Calculated properties

We ran DFT (PBEsol) on Na2TlBiI6 in R3 and found that its average ε_∞ is 5.264 and its static refractive index n(0) averaged over directions is 2.294. We ran r2SCAN meta-GGA on In2SrO4 in P21/m, No. 11 and found that its average ε_∞ is 3.789 and its static refractive index n(0) averaged over directions is 1.946. We ran DFT (PBEsol) on Pb2ZnS3 in C2/m (remark: doubtful) and found that its average ε_∞ is 14.45 and its static refractive index n(0) averaged over directions is 3.801. Experimentally, CaO (lime, Fm-3m) has a refractive index of 1.838 (at 589 nm). Experimentally, CaO (rocksalt, Fm-3m) has an electronic permittivity of 3.33. We ran DFT (PBEsol) on B2 CaO and found that its average ε_∞ is 4.579, its static refractive index n(0) averaged over directions is 2.140 and its extraordinary minus ordinary refractive index is 0.000. We ran r2SCAN meta-GGA on Cu2BeBr4 in I-42m, No. 121 and found that its average ε_∞ is 3.968, its static refractive index n(0) averaged over directions is 1.992 and its extraordinary minus ordinary refractive index is -0.010. Experimentally, unstrained Zn2GeO4 (R-3) has a refractive index of 1.769 (at 589 nm, middle principal value). When Zn2GeO4 in I-42m, No. 121 (on the lattice of Zn2SiO4) is calculated with r2SCAN+D3(BJ)-ATM, the average ε_∞ is 3.382, the static refractive index n(0) averaged over directions is 1.839 and the extraordinary minus ordinary refractive index is -0.002. We ran r2SCAN+D3(BJ) on Bi2Ba2O2S3 in C2/m, No. 12 and found that its average ε_∞ is 6.802 and its static refractive index n(0) averaged over directions is 2.608. We ran BLYP on BaZrN2 in P4/nmm (at 8 GPa) (remark: doubtful) and found that its average ε_∞ is 7.425 and its static refractive index n(0) averaged over directions is 2.725. We ran EV93 on Al2Ge2O7 in C2/m, No. 12 and found that its average ε_∞ is 3.213 and its static refractive index n(0) averaged over directions is 1.792. When Al3In2Sb5 in I-4m2, No. 119 is calculated with DFT (PBEsol) (remark: doubtful), the average ε_∞ is 15.46 and the static refractive index n(0) averaged over directions is 3.932. We ran DFT (PBEsol) on Ba2SrCaSe4 in Cmmm and found that its average ε_∞ is 5.596 and its static refractive index n(0) averaged over directions is 2.366. We ran DFT-LDA on KRb2VO4 in I-42m (at 2.5 GPa) and found that its average ε_∞ is 2.896, its static refractive index n(0) averaged over directions is 1.702 and its extraordinary minus ordinary refractive index is -0.021. When ScIn2N3 in P-3m1 (-1.5% biaxial strain in the (0001) plane) is calculated with DFT (PBEsol) (remark: doubtful), the average ε_∞ is 9.383 and the static refractive index n(0) averaged over directions is 3.063. We ran DFT (PBEsol) on SnHf2GeO8 in I-4m2, No. 119 and found that its average ε_∞ is 4.609, its static refractive index n(0) averaged over directions is 2.147 and its extraordinary minus ordinary refractive index is 0.172. Experiment gives unstrained Ti2Sr3O7 (I4/mmm) an electronic permittivity of 4.7 (powder, infrared reflectivity fit). We ran AK13 on Ruddlesden–Popper Ti2Sr3O7 (+1.6% biaxial strain in the (001) plane) and found that its average ε_∞ is 4.849, its static refractive index n(0) averaged over directions is 2.202 and its extraordinary minus ordinary refractive index is -0.034. When NbGaO4 in C2/m, No. 12 is calculated with r2SCAN meta-GGA, the average ε_∞ is 4.213 and the static refractive index n(0) averaged over directions is 2.053. When Sc2CaSe4 in I422, No. 97 is calculated with r2SCAN meta-GGA, the average ε_∞ is 6.272 and the static refractive index n(0) averaged over directions is 2.505. We ran DFT (PBEsol) on SrBaSbF in P4/nmm, No. 129 (on the lattice of BaSrBiF) (remark: doubtful) and found that its average ε_∞ is 6.899 and its static refractive index n(0) averaged over directions is 2.627. We ran DFT (PBEsol) on PbCs2Br3I in I4mm, No. 107 and found that its average ε_∞ is 3.909 and its static refractive index n(0) averaged over directions is 1.977. When CdInGaTe2S2 in P1 is calculated with DFT (PBEsol) (remark: doubtful), the average ε_∞ is 8.589 and the static refractive index n(0) averaged over directions is 2.931. We ran DFT-LDA on ZnMgGeO4 in Imma, No. 74 and found that its average ε_∞ is 3.914 and its static refractive index n(0) averaged over directions is 1.978. We ran r2SCAN+D3(BJ) on Cu2ThK2S4 in C2/m, No. 12 (+1.5% biaxial strain in the (100) plane) and found that its average ε_∞ is 5.256 and its static refractive index n(0) averaged over directions is 2.293. When PbSrF6 in Fm-3m, No. 225 is calculated with r2SCAN meta-GGA, the average ε_∞ is 1.915, the static refractive index n(0) averaged over directions is 1.384 and the extraordinary minus ordinary refractive index is 0.000. When BiSbO3 in Pna21, No. 33 is calculated with DFT (PBEsol), the average ε_∞ is 5.700 and the static refractive index n(0) averaged over directions is 2.387.